TlYbF$_3$ (space group Pm$\bar{3}$m) was studied in r2SCAN, where its average volume per atom equals 16 A^3/atom.
As measured, CO2 (Pa-3) has a volume of 14.82 Å³/atom (150 K, diffraction). Within LDA, carbon dioxide (CO$_2$) (space group Fm$\bar{3}$m) is found to have an average volume per atom of 7 A^3/atom.
lithium hexafluoroplumbate (Li$_2$PbF$_6$) (space group P321) was studied in PET-MAD-S 1.6 (machine-learned potential), where its average volume per atom equals 12 A^3/atom.
Within HSE06, LaAu4Sn3 (space group P4/mmm) is found to have an average volume per atom of 24 A^3/atom.